{"compound": "orthorhombic Sc4SnS3", "space_group": "Cmmm", "method": "r²SCAN", "V/N [Å3/atom]": 19.6}
{"compound": "orthorhombic ordered Hf0.5Zr0.5AsS", "space_group": "Imm2", "method": "r²SCAN", "V/N [Å3/atom]": 19.1}
{"compound": "orthorhombic ordered MnAl2.5Ga0.5", "space_group": "Cmmm", "method": "r²SCAN", "V/N [Å3/atom]": 14.0}
{"compound": "Cu4C4N4SeS3", "space_group": "R3m", "method": "HSE", "V/N [Å3/atom]": 18.6}
{"compound": "monoclinic ordered LiBiSe0.5S0.5", "space_group": "Pm", "method": "SOGGA", "V/N [Å3/atom]": 24.2}
{"compound": "cubic K2MnCl6", "space_group": "Fm-3m", "observed": "volume 24.92 Å³/atom (diffraction)", "method": "GGA-PBEsol", "V/N [Å3/atom]": 24.5}
{"compound": "monoclinic Ta4MnNb5Ni2", "space_group": "C2/m", "method": "r²SCAN", "V/N [Å3/atom]": 16.4}
{"compound": "monoclinic CaHgO2", "space_group": "C2/m", "method": "revPBE0", "V/N [Å3/atom]": 17.9}